Computed values

## Li<sub>2</sub>TaSbO<sub>6</sub> (R3), +0.5% biaxial strain in the (0001) plane
DFT-r2SCAN results
calculated lowest direct band-gap energy E<sub>dir</sub>: 4.197 eV

## Al<sub>6</sub>PAs<sub>3</sub>Sb<sub>2</sub> (P3m1)
DFT-PBE results
calculated E<sub>gap</sub>: 0.0 eV

## ZrPtS<sub>4</sub> (C2/m), +1.6% uniaxial strain along [001]
PET-OMAD-S+D3(BJ) (machine-learned potential) results
lowest optical phonon frequency at Γ (imaginary shown as negative): -99.09 cm^-1

## Hf2SnSiO8 (P-1), +1% biaxial strain in the (010) plane
HSE06@PBE results
calculated lowest direct band-gap energy E<sub>dir</sub>: 4.750 eV

## B1 lanthanum monosulfide
DFT-r2SCAN results
density of electronic states g(E) within roughly 0.2 eV on either side of the Fermi level: 0.554 states/eV per atom
avg. Fermi velocity v<sub>F</sub>: 7.238 10⁵ m/s

## ordered IrPtGe<sub>0.5</sub>Si<sub>1.5</sub> (Pm)
DFT-r2SCAN results
cell volume per atom: 15 Å^3/atom

## Ta<sub>3</sub>VO<sub>10</sub> (Pm)
revPBE results
ΔH<sub>f</sub>: -2.6 eV/atom

## BiGeSbTe4 (I-4m2, tetragonal)
SevenNet-0 (machine-learned potential) results
cell volume per atom: 34 Å^3/atom

## ordered In<sub>0.25</sub>Al<sub>0.5</sub>Ga<sub>0.25</sub>P<sub>0.75</sub>Sb<sub>0.25</sub> (P1)
vdW-DF-cx results
hole conductivity effective mass (directional harmonic mean): 0.229 m0

## As<sub>2</sub>Te<sub>2</sub>Se (R3m)
PBE+D3(BJ) results
lowest optical phonon frequency at Γ (imaginary shown as negative): 25.68 cm^-1

## BaS2 (C2/c)
MACE-MPA-0 (machine-learned potential) results
cell volume per atom: 31 Å^3/atom
lab value: volume 29.04 Å³/atom (diffraction)

## NbTi<sub>3</sub>O<sub>8</sub> (Pmm2)
LAK results
density of electronic states g(E) within roughly 0.4 eV on either side of the Fermi level: 0.478 states/eV per atom